compound & symmetry & case & method & remark & result & observed \\
\hline
VPd$_3$ & Pm$\bar{3}$m & - & PET-OMat-S (machine-learned potential) & - & volume 14.8 Å³/atom & VPd3 (I4/mmm): volume = 14.34 Å³/atom (diffraction) \\
LaCdPSe & R-3m & on the lattice of LaCdPS & SevenNet-0 (machine-learned potential) & - & bulk modulus 73 GPa & - \\
Rb$_2$KI$_3$Br$_6$ & C2/m & - & DFT (LDA) & doubtful: it includes the strain energy of another functional's geometry & formation energy -1.23 eV/atom & - \\
La$_3$Te$_4$ & I$\bar{4}$3d & ε_[110] = -2%, uniaxial & hybrid DFT (HSE06) & - & computed band gap 0.00 eV & - \\